Calculated properties

formula; symmetry; case; functional; remark; result; observed
Ru2GeSi; P21; (001) surface, 14.3 Å film; PBEsol; -; "mean distance to the nearest neighbour 2.402 Å; distance between the film's outermost nuclei 13.40 Å; shortest distance between two atoms 2.322 Å"; -
trigonal Te(10-11); -; 14.8 Å film; PBE; -; "mean distance to the nearest neighbour 2.804 Å; distance between the film's outermost nuclei 15.94 Å; shortest distance between two atoms 2.654 Å"; -
hafnium tantalum niobium nitride (HfTaNb4N6); No. 6; substitutional C on the N site (next to 1 Hf, 3 Nb and 2 Ta), 1 in 12; PBEsol; -; density of states within about 0.4 eV of the Fermi level 0.300 states/eV per atom; -
silver sulfide (Ag2S); No. 63; neutral S antisite on the Ag site (3-fold site), under -1% of biaxial strain in the (001) plane, 24-atom cell, S-rich; PBEsol; -; formation energy 1.3 eV; -
rubidium lithium sulfide (RbLiS); No. 129; -; PBEsol; -; volume 23 Å³/atom; volume 23.67 Å³/atom (diffraction)
MgZn3O4; P3m1; Al substituting for Zn (site 5 of 6), 1 in 18; PET-OMat-S (machine-learned potential); -; substitution energy -2.8 eV; -
hafnium tungsten nitride (HfWN); No. 157; substitutional B on the N site (site 2 of 2), 1 in 9; WC; -; density of states within about 0.4 eV of the Fermi level 0.316 states/eV per atom; -
Cd3Hg3Se5Te; No. 156; neutral vacancy on the Se sublattice (site 5 of 5), 36-atom cell, from the pure elements; PBEsol; -; formation energy 1.6 eV; -
SnGe3Si2N8; No. 6; substitutional vanadium on the Ge site (site 1 of 3), 1 in 6; PBE; -; "net spin moment of the cell 1 μB; largest spin moment on one atom 0.889 μB"; -
MgAu2PbSn2; R3m; -; PBEsol; -; formation energy -0.3 eV/atom; -
hafnium titanium silicide (HfTiSi4); No. 38; (0 1 0) facet, 5.4 Å film; PET-OMAD-S (machine-learned potential); -; surface energy 2.1 J/m2; -
Ga8Se7S; Cm; -; PBE+D3(BJ); -; electron effective mass 0.12 m_e; -
cadmium chloride (CdCl2); No. 166; -; r2SCAN; doubtful: it includes the strain energy of another functional's geometry; formation energy -1.3 eV/atom; formation enthalpy -389 kJ/mol (298 K)
Mg5ZnAl4N8; P1; -; PBEsol; -; volume 11 Å³/atom; -
HfZrCN; No. 156; -; PBEsol; without LO-TO splitting; highest zone-center phonon 702 cm-1; -
SiGe(11-20); No. 164; 5.9 Å film, hydrogen-capped; HSE06; -; electron affinity 2.9 eV; -